Simulation summary

formula, space group, system, experimental value, method, remark, result
KCuMoN2 (potassium copper molybdenum nitride), No. 115, -1.5% strain applied along the [100] axis, -, SevenNet-l3i5 (machine-learned potential), -, cell volume per atom 16.5 Å³/atom
cubic TiSrO3, -, (111) in-plane biaxial strain of +1.5%, "unstrained TiSrO3 (cubic perovskite, Pm-3m): highest zone-centre phonon = 546 cm⁻¹ (earlier experimental reports)", DFT (PBEsol), without LO-TO splitting, highest optical phonon frequency at Γ 518 cm-1
Mg-Pb compound MgPb, No. 51, +2% strain applied along the [010] axis, -, DFT (PBEsol), -, cell parameter a 5.311 Å; b 3.610 Å; cell length c 5.303 Å; calculated density 7.562 g/cm³; average nearest-neighbour interatomic distance 3.205 Å; min. Mg–1NN distance 3.205 Å
SrAl2TiO6 (strontium aluminum titanium oxide), No. 123, -, -, DFT (PBE), -, heat of formation -2.58 eV/atom
La4AgVO8 (lanthanum silver vanadium oxide), No. 65, -, -, PBE+U, -, magnetic moment per atom 0.00 μ_B/atom
MnCo2B (manganese cobalt boride), No. 62, -, -, DFT (PBEsol), -, cell volume per atom 9.3 Å³/atom
CdMnTi2O6 (cadmium manganese titanium oxide), No. 146, -, -, LDA+U, -, effective mass of electrons 2.29 m_e
TeSe11, C2, +1.2% biaxial strain in the (001) plane, -, PBE+D3(BJ), -, largest Se–ligand distance in the first coordination shell 2.625 Å; out-of-plane strain normal to (001) -0.684 %
AuGaTe2 (gold gallium telluride), No. 156, -, -, r2SCAN+D4, doubtful, mean carrier speed at the Fermi energy 3.479 10⁵ m/s
Ir-Pt compound IrPt, No. 166, -, -, DFT (PBE), -, density of electronic states g(E) within roughly 0.2 eV on either side of the Fermi level 1.309 states/eV per atom; mean carrier speed at the Fermi energy 4.911 10⁵ m/s
NbReS4, P-6m2, -, -, rev-vdW-DF2, -, calculated density 6.140 g/cm³; average nearest-neighbour interatomic distance 2.435 Å; cell parameter a 3.283 Å; cell length c 11.80 Å; avg. NN distance at the Nb site (6 neighbors) 2.467 Å
TaSrP2Cl, No. 46, -, -, DFT (PBEsol), -, heat of formation -0.96 eV/atom